Calculated properties

formula  symmetry  system  functional  remark  result  experimental value
alpha-tin selenide  -  2D sheet, 4 layers  DFT-LDA  -  theoretical smallest direct gap 0.903 eV  bulk SnSe (orthorhombic (GeS-type, Pnma)): smallest direct gap = 1.07 eV (single crystal, 20 K, photoreflectance)
zincblende boron phosphide  F-43m, No. 216  (110) surface plane, 9.6 Å film  hybrid DFT (HSE06)  -  electron affinity 4.82 eV  -
Ag3Pd  Pnnm, No. 58  (100) surface plane, 10.0 Å film  optB86b-vdW  doubtful: it includes the strain energy of another functional's geometry  surface energy 1.26 J/m2  -
fluorite-type titanium hydride  -  (111) surface plane, 15.3 Å film  DFT (PBE)  -  distance between the film's outermost nuclei 14.53 Å; shortest distance between two atoms 1.893 Å  -
W3Ti  Cmmm, No. 65  (010) surface plane, 6.7 Å film  DFT (PBEsol)  -  mean distance to the nearest neighbour 2.685 Å; distance between the film's outermost nuclei 4.564 Å; shortest distance between two atoms 2.658 Å  -
HfSnS2Se2  Pm  -  SevenNet-0+D3(BJ) (machine-learned potential)  -  shear modulus (Hill average) 18.45 GPa; Young's modulus (Hill average) 47.54 GPa; Poisson's ratio (Hill average) 0.288  -
Mo2WNbSe8  P-6m2, No. 187  neutral vacancy on the Se sublattice (site 3 of 4), 36-atom cell, from the pure elements  rev-vdW-DF2  -  defect formation energy 3.09 eV  -
SnHfS4  Imma, No. 74  -  PET-OMat-S+D3(BJ) (machine-learned potential)  -  energy of formation -1.07 eV/atom  -
ordered Bi2Se1.5STe0.5  Cm, No. 8  -  PBE+D3  doubtful: the gap is so narrow that the bands may be inverted  mean electron mass 0.18 m_e  -
ordered W0.5Mo0.5SSe  Pm, No. 6  2D sheet, 2 layers  rev-vdW-DF2  -  cleavage energy 0.41 J/m2  -
Zn2Sn3O8  P63mc  Bi substituting for Zn (6-fold site), 1 in 4  DFT (PBEsol)  -  theoretical widest gap near the Fermi level 1.615 eV; theoretical gap between filled and empty levels 0.000 eV  -
mitrofanovite Pt3Te4  R-3m  -  PET-OMat-S (machine-learned potential)  -  volume 24.8 Å³/atom  volume = 23.21 Å³/atom (diffraction)
Hf4CN3  I4/mmm  B substituting for N (site 2 of 2), 16.7% B  DFT (PBEsol)  -  density of states within about 0.4 eV of the Fermi level 0.229 states/eV per atom  -
Y2Si3N4O3  P-42_1m, No. 113  -  DFT-LDA  doubtful: it includes the strain energy of another functional's geometry  energy of formation -2.60 eV/atom  -
ordered Sc0.5Al0.5N  P4/mmm, No. 123  -  r2SCANh  -  theoretical band gap 1.82 eV  -
GeO2 (germanium dioxide)  -  (101) thin film, about 7 Å thick  hybrid DFT (HSE06)  -  electron affinity 4.50 eV  -
zincblende mercury selenide  F-43m, No. 216  (110) surface plane, 10.9 Å film  DFT (r2SCAN)  -  electron affinity 4.95 eV  -
ordered CsPbCl1.5I0.5Br  Pmm2, No. 25  -  DFT-LDA  -  hole mass (harmonic mean over directions) 0.198 m_e  -
ordered MgSn0.5Si0.5N2  Pc, No. 7  neutral native Mg interstitial, 32-atom cell, from the pure elements  r2SCAN+D3(BJ)  doubtful: it includes the strain energy of another functional's geometry  defect formation energy 3.20 eV  -
SiC (silicon carbide)  P6_3/mmc, No. 194  -  revPBE  -  density of states within about 0.4 eV of the Fermi level 0.100 states/eV per atom  -
WTiO5  Pmn2_1, No. 31  (100) surface plane, 7.6 Å film  vdW-DF-C09  doubtful: it includes the strain energy of another functional's geometry  surface energy 0.75 J/m2  -
Si3As3N  P6_3/m, No. 176  -  DFT (PBEsol)  -  theoretical band gap 0.27 eV  -
CsZrBr3  P63/mmc  (10-10) surface, 20.7 Å film  DFT (PBEsol)  -  work function 2.67 eV  -
Ti4Si3Ge  P2/m  neutral Si vacancy (site 1 of 3), 32-atom cell, from the pure elements  DFT-LDA  doubtful: it includes the strain energy of another functional's geometry  defect formation energy 2.41 eV  -
ordered TaAs1.5P0.5  Cm, No. 8  neutral N at an interstitial site, 36-atom cell, from the pure elements  PET-MAD-S 1.6 (machine-learned potential)  -  defect formation energy 1.70 eV  -
α-silicon nitride  -  -  DFT (PBE)  doubtful: it includes the strain energy of another functional's geometry  energy of formation -1.09 eV/atom  formation enthalpy = -828.7 kJ/mol (powder, 298.15 K, fluorine combustion calorimetry)
Al5Ga2As5Sb2  Cm, No. 8  -  DFT (PBEsol)  -  lattice constant a 7.104 Å; lattice constant b 4.101 Å; lattice constant c 23.56 Å  -
ordered In0.75Ga0.25Se0.5S0.5  P3m1, No. 156  In-site Zn (site 1 of 3), under -3% of biaxial strain in the (0001) plane, 1 in 12  PBE+D3(BJ)  doubtful: the moment doesn't fit the electron count, so bands are partly filled on this k-mesh  net spin moment of the cell 0.558 μB; largest spin moment on one atom 0.028 μB  -
ordered LiGa0.5Al0.5O2  C2/m, No. 12  -  DFT (r2SCAN)  -  hole mass (harmonic mean over directions) 1.196 m_e  -
TiSiC2  P63mc  -  DFT-LDA  -  theoretical band gap 0.97 eV  -
MgCaC2N4  C2/m, No. 12  (010) surface plane, 5.2 Å film  DFT (PBE)  -  electron affinity 1.71 eV  -
SnInCu2Au2  I4mm, No. 107  -  PET-MAD-S 1.6 (machine-learned potential)  -  elastic constant C44 22.75 GPa; Poisson's ratio (Hill average) 0.391; longitudinal speed of sound in a polycrystal 3.296 km/s; transverse speed of sound in a polycrystal 1.396 km/s; elastic Debye temperature 179.4 K  -